First-principles data

compound & space group & system & theory & remark & result & observed \\
\hline
Gd2CN2O2 & P-3m1 & -0.8% biaxial strain in the (0001) plane & SevenNet-l3i5 (machine-learned potential) & - & volume per atom 14.7 Å³ per atom & - \\
VNi₂Ga & P4/mmm & - & DFT-r2SCAN & - & compression modulus 198 GPa & - \\
Fe₂Al₃ & I4/mmm & - & DFT-PBEsol & doubtful & magnetic moment per atom 0.04 μB/atom & - \\
ZrO2 & P42/nmc & +0.75% shear strain between [100] and [001] & HSE06+BSE & - & 589 nm refractive index with excitonic contributions included 2.336 & ZrO2 (tetragonal, P42/nmc): refractive index 2.05 (film, visible region, approximate) \\
MgS (magnesium sulphide) & P6₃mc & initial symmetry P63mc & SCAN0 & - & volume per atom 22.3 Å³ per atom & MgS (Fm-3m): volume 17.61 Å³/atom (diffraction) \\
WV2MoSe8 & Cm & -2.4% biaxial strain in the (100) plane & rev-vdW-DF2 & - & mean density of states in a window of roughly ±0.4 eV centred on EF 0.486 states/eV per atom; energy relative to the unstrained structure 14.87 meV per atom; direction-averaged in-plane stress σip (positive for tension) -5.144 GPa & - \\
VRu3 & Imm2 & - & DFT-r2SCAN & - & mass density 10.92 g/cm3; average nearest-neighbor distance 2.624 Å; cell parameter a 2.702 Å; lattice constant b 8.550 Å; c-axis length 4.663 Å; ⟨d⟩ from the V site to its 12 NNs 2.670 Å & - \\
ordered WMn₂Ge₀.₅Si₀.₅ & P4/mmm & - & DFT-r2SCAN & - & volume per atom 12.3 Å³ per atom & - \\
Al2Si2O7 & P21/c & - & DFT-PBEsol & - & volume per atom 10.5 Å³ per atom & - \\
Cu2B2S3Se & Pc & +3% uniaxial strain along [100] & AM05+U & - & 50th-percentile optical transition energy 5.458 eV; energy relative to the unstrained structure 6.293 meV per atom; σ (uniaxial, tension positive) 4.751 GPa & - \\
CrPt5 & P4/mmm & - & vdW-DF2 & - & magnetic moment per atom 0.17 μB/atom & - \\
YZnSb & P6₃/mmc & - & PET-OMAD-S (machine-learned potential) & - & elastic tensor component C44 35.77 GPa; Voigt-Reuss-Hill Poisson ratio ν_VRH 0.398 & - \\
RbGeTe₂ & I4/mcm & - & DFT-HSE06 & - & mean density of states in a window of roughly ±0.2 eV centred on EF 0.240 states/eV per atom & - \\
rock salt titanium monocarbide & - & under uniaxial strain of -0.5% in the [110] direction & DFT-HSE06 & - & mean density of states in a window of roughly ±0.2 eV centred on EF 0.092 states/eV per atom & - \\
trirutile WV₂O₆ & - & under uniaxial strain of +0.75% in the [100] direction & DFT-HSE06 & doubtful & computed band gap Eg 1.41 eV & - \\
ZnO & P63mc & - & DFT-PBEsol & - & electron band mass 0.12 m_0 & ZnO (phase not stated): electron mass 0.24 m_e (single crystal, bare mass, magnetic field perpendicular to c, cyclotron resonance) \\
Cs₂PbCl₄ & C2/m & - & DFT-HSE06 & - & computed band gap Eg 4.26 eV & - \\
TiMnS₈ & P422 & - & r2SCAN+SOC & - & mean density of states in a window of roughly ±0.2 eV centred on EF 0.241 states/eV per atom & - \\
Pd2B & Pnnm & at 4 GPa & PET-OMAD-S (machine-learned potential) & - & volume per atom 12.2 Å³ per atom & Pd2B (Pnnm) at ambient pressure: volume 12.47 Å³/atom (diffraction) \\
Ca₃SeO₆ & R3̄ & - & DFT-r2SCAN & - & hole eff. mass (directional harmonic avg.) 2.324 m_0 & - \\
Fe₅Ga₃ & Cmmm & - & DFT-r2SCAN & doubtful: it includes the strain energy of another functional's geometry & formation energy from the elements 0.03 eV atom⁻¹ & - \\
ordered NiSCl₀.₅I₀.₅ & Pmm2 & - & r2SCAN+rVV10 & - & formation energy from the elements -0.54 eV atom⁻¹ & - \\
ordered BeSiSb₀.₅As₁.₅ & C2 & - & DFT-PBEsol & doubtful & electron band mass 0.28 m_0 & - \\
BeCdHgSe₃ & P3m1 & +1% (0001) biaxial strain & GLLB-SC & - & computed band gap Eg 1.05 eV & - \\
TiWRu3Co2Ni & I212121 & - & BEEF-vdW & - & mean density of states in a window of roughly ±0.4 eV centred on EF 1.063 states/eV per atom & - \\
Mg₃Ni₂₀B₆ & Fm3̄m & - & DFT-PBE & - & cell parameter a 10.55 Å & a = 10.569 Å (C6Cr23 type) \\
NiCuAl4 & P3m1 & - & EAM (force field) & doubtful: it relaxed to a cell whose proportions differ from the given one's by over 8% & volume per atom 15.0 Å³ per atom & - \\
Lu₂Se₃ (lutetium sesquiselenide) & R3̄ & - & DFT-r2SCAN & - & electron band mass 0.63 m_0 & - \\
RhPd₃Cu₄ & I4/mmm & - & DFT-r2SCAN & - & volume per atom 13.1 Å³ per atom & - \\
Sr₂OsZnO₆ & C2/m & - & DFT-r2SCAN & - & mass density 7.027 g/cm3; average nearest-neighbor distance 2.063 Å; cell parameter a 9.689 Å; lattice constant b 5.584 Å; c-axis length 5.655 Å; lattice parameter β (conventional cell) 125.5 deg & - \\
WAlSe4 & Cmmm & - & DFT-PBEsol & - & mean density of states in a window of roughly ±0.2 eV centred on EF 0.702 states/eV per atom & - \\
HfSn₂ & Cmcm & [001], [010] shear strain component = +1.5% & WC & - & mean density of states in a window of roughly ±0.2 eV centred on EF 0.380 states/eV per atom & - \\